Q: What does r2SCAN+D3(BJ) give for W4SeS7 (Cm)?
A: The average volume per atom is 18 Å^3/atom.

Q: What does DFT (LDA) give for Ca2VN3 (C2/c) (+2.25% biaxial strain in the (001) plane)?
A: The calculated E_gap is 1.7 eV.

Task: estimate the DFT (PBE) result for MgPb2S2Se (Imm2, no. 44) (remark: doubtful).
Answer: lowest optical-branch frequency at the BZ center (negative for an imaginary mode) -240.0 cm^-1

Q: What does DFT (PBEsol) give for Li3NbO8 (I-42m, no. 121)?
A: The lowest optical-branch frequency at the BZ center (negative for an imaginary mode) is -57.86 cm^-1, the ε∞ (isotropic average) is 3.224, the static refractive index n(0) averaged over directions is 1.796 and the birefringence n∥ − n⊥ relative to the optic axis is 0.028.

Task: estimate the PBE0 result for Sc2AlGaN4 (P-1, no. 2) (P-1 order with 60% unlike pairs) (remark: doubtful: it includes the strain energy of another functional's geometry).
Answer: energy relative to the ordered Cm structure -0.434 meV/atom

Task: estimate the DFT (PBEsol) result for hexagonal Co2Ge (P63/mmc, no. 194).
Answer: near-Fermi-level density of states (DOS, window half-width ≈ 0.2 eV) 1.060 states/eV per atom

Task: estimate the DFT (PBE) result for NbTaC2 (P4/mmm, no. 123).
Answer: bulk modulus B0 313 GPa

Task: estimate the PET-OMAD-S (machine-learned potential) result for δ-Ni3Sb (-1% uniaxial strain along [001]).
Answer: average volume per atom 12 Å^3/atom
Experiment gives unstrained Ni3Sb (Pmmn) a volume of 13.02 Å³/atom (diffraction).